Calculated properties

With rigid-ion Morse (force field), we obtain for anatase-type tin dioxide a volume of 13.2 Å³/atom. Experimentally, SnO2 (P42/mnm) has a volume of 11.92 Å³/atom (diffraction).
With PET-MAD-S 1.6 (machine-learned potential), we obtain for Ti4C3N (R-3m) a volume of 10.1 Å³/atom.
Calculations on mercury zinc telluride (HgZnTe2) (R3m) with GGA-PBEsol yield a volume of 31.2 Å³/atom.
With SevenNet-l3i5 (machine-learned potential), we obtain for HfZrSi2O8 (I-4m2) a volume of 11.2 Å³/atom.
Calculations on WPt intermetallic (P4/mmm) with optB88-vdW yield a volume of 15.6 Å³/atom.
With SevenNet-l3i5+D3(BJ) (machine-learned potential), we obtain for calcium titanium manganese oxide (Ca2TiMnO6) (P4/mmm) a volume of 11.1 Å³/atom.
With GGA-PBEsol, we obtain for zinc aluminum nitride (Zn3Al2N4) (C2/c) a volume of 13.9 Å³/atom.
Calculations on CdSnPBi (R3m) with GGA-PBE yield a volume of 32.5 Å³/atom.
Calculations on aluminum gallium arsenide (Al3GaAs4) (P3m1) with GGA-PBE yield a volume of 23.6 Å³/atom.
With MACE-MPA-0+D3(BJ) (machine-learned potential), we obtain for GaAl2PAs2 (Cm) a volume of 21.9 Å³/atom.
With PET-OMAD-S (machine-learned potential), we obtain for titanium nitride (TiN) (I4/mmm) a volume of 9.3 Å³/atom. In the lab, TiN (Fm-3m) shows a volume of 9.51 Å³/atom (diffraction).
With rigid-ion Morse (force field), we obtain for monoclinic ZrO2 (P21/c) a volume of 11.8 Å³/atom. Measurements on it find a volume of 11.72 Å³/atom (diffraction).
Calculations on platinum germanide (Pt3Ge2) (Cmcm) with GGA-PBEsol yield a volume of 16.0 Å³/atom. In the lab, Pt3Ge2 (Pnma) shows a volume of 15.83 Å³/atom (diffraction).
Calculations on niobium molybdenum nitride (NbMoN2) (P-6m2) with GGA-PBEsol yield a volume of 10.3 Å³/atom.
Calculations on theta-Al2O3 (C2/m) with rigid-ion Morse (force field) yield a volume of 8.9 Å³/atom. Measurements on Al2O3 (C2/m) find a volume of 9.37 Å³/atom (diffraction).
Calculations on CoB (Pnma) with GGA-PBEsol yield a volume of 7.5 Å³/atom. In the lab, CoB (Pnma) shows a volume of 7.86 Å³/atom (diffraction).